Calculated properties

Within r2SCAN meta-GGA, Mn3InC [Pm-3m] (spins alternating (111) planes) (remark: doubtful: it includes the strain energy of another functional's geometry) is found to have an energy relative to the FM-initialized state of 34.03 meV per Mn atom.

Within PET-OMat-S (machine-learned potential), RuCrCN [P-6m2] is found to have a formation enthalpy of 0.19 eV per atom.

Within DFT (PBEsol), Zr$_{2}$PbCdS$_{6}$ [Pmm2] is found to have a formation enthalpy of -0.93 eV per atom.

Within DFT (PBE), Al$_{2}$Ga$_{6}$NP$_{7}$ [Pm] (under biaxial strain of -0.8% in the (100) plane) is found to have a hole conductivity effective mass (directional harmonic mean) of 0.234 mₑ, a strain energy of 1.582 meV per atom and a mean in-plane stress σ$_{∥}$ (positive = tensile) of -1.464 GPa.

LaAuIn [P-62m] was studied in DFT (PBE), where its V/N equals 25.9 A^3/atom. When it is measured, the volume is 24.79 Å³/atom (diffraction).

beta-Co was studied in DFT-LDA (remark: doubtful), where its V/N equals 9.6 A^3/atom. As measured, Co (Fm-3m) has a volume of 11.13 Å³/atom (291 K, diffraction).

Within Tersoff (force field), GeSi2 [P3m1] (-2.4% biaxial strain in the (11-20) plane) is found to have a V/N of 20.1 A^3/atom.

Within r2SCAN+D4, GaInSSe [P3m1] (remark: without LO-TO splitting) is found to have a highest Γ-point phonon frequency of 313 cm⁻¹.

Within r2SCAN meta-GGA, CaI$_{2}$ [Pnnm] (-0.8% uniaxial strain parallel to [010]) is found to have a strain energy of 0.156 meV per atom and a σ (uniaxial, tension positive) of -0.150 GPa.

NiSi [Pnma] (cell parameters taken from TiSi) was studied in r2SCAN meta-GGA, where its DOS within ~0.4 eV of E$_{F}$ equals 0.541 states/eV per atom.

hcp Y ((0001)-plane biaxial strain: +2.4%, cell clamped out of plane) was studied in DFT (PBEsol), where its DOS within ~0.2 eV of E$_{F}$ equals 1.917 states/eV per atom, its Fermi velocity averaged over the Fermi surface equals 2.705 10⁵ m/s, its strain energy equals 10.44 meV per atom and its mean in-plane stress σ$_{∥}$ (positive = tensile) equals 2.259 GPa.

Within PBE+D3(BJ), alpha-MgCl2 [R-3m] is found to have a calculated smallest valence-to-conduction band gap at the same k-point of 5.583 eV. In experiments on MgCl2 (R-3m), the band gap is 9.2 eV.

SbYS$_{3}$ [R3c] (at a pressure of 0.5 GPa) was studied in DFT-LDA, where its V/N equals 24.3 A^3/atom.

Within rSCAN, Al$_{3}$Ni [R$\bar{3}$m] (under biaxial strain of -1.5% in the (0001) plane) is found to have a DOS within ~0.2 eV of E$_{F}$ of 0.282 states/eV per atom and a Fermi velocity averaged over the Fermi surface of 7.835 10⁵ m/s.

Within PET-OMat-S (machine-learned potential), Al$_{2}$B$_{3}$N$_{5}$ [R3m] is found to have a formation enthalpy of -1.01 eV per atom.

cubic perovskite CdKF$_{3}$ was studied in DFT (PBEsol), where its density equals 4.106 g/cm^3, its average nearest-neighbor distance ⟨d$_{NN}$⟩ equals 2.374 angstrom, its length of lattice vector a equals 4.385 angstrom and its ⟨d$_{NN}$⟩ (Cd site, 6-fold coordination) equals 2.192 angstrom.